[PW91] cubic FeNi in Pm-3m: magnetization M = 1.8 Bohr magnetons per atom; vs lab value: Fe0.5Ni0.5 (alloy, Fm-3m): saturation moment per atom 1.56 μB (single crystal, 300 K, disordered, volume magnetization)
[PBEsol] rhombohedral BaMnO3 in R3m: magnetization M = 0.2 Bohr magnetons per atom
[PBE] tetragonal Co3Ni4Cu in P4mm, uniaxial strain ε = +1% along [100]: magnetization M = 0.9 Bohr magnetons per atom
[revTPSS] orthorhombic NbVO4 in Cmmm, uniaxial strain ε = +0.75% along [001]: magnetization M = 0.3 Bohr magnetons per atom
[LDA] trigonal VSn2S3Se3 in P3m1: magnetization M = 0.1 Bohr magnetons per atom
[LDA] hexagonal CaNi5 in P6/mmm: magnetization M = 0.0 Bohr magnetons per atom
[r2SCAN] tetragonal MnCo4Ni3 in P-4m2, (100) biaxial strain, ε = +1.6%: magnetization M = 1.6 Bohr magnetons per atom
[LDA] tetragonal Pb2NbTiO6 in P4/mmm: magnetization M = 0.0 Bohr magnetons per atom
[LDA] trigonal Co6Ir in P-3m1: magnetization M = 1.3 Bohr magnetons per atom
[PBE] MnFe3Pt2Pd2 in Pmmm: magnetization M = 1.7 Bohr magnetons per atom
[r2SCAN] trigonal CoPt2Ni in P3m1: magnetization M = 0.9 Bohr magnetons per atom
[PBE] LiNbO3-type NiTiO3, (0001) biaxial strain, ε = +1%: magnetization M = 0.0 Bohr magnetons per atom; vs lab value: unstrained NiTiO3 (R-3): saturation moment per atom 0.446 μB (in a saturating field, 1.5 K, pulsed-field magnetisation)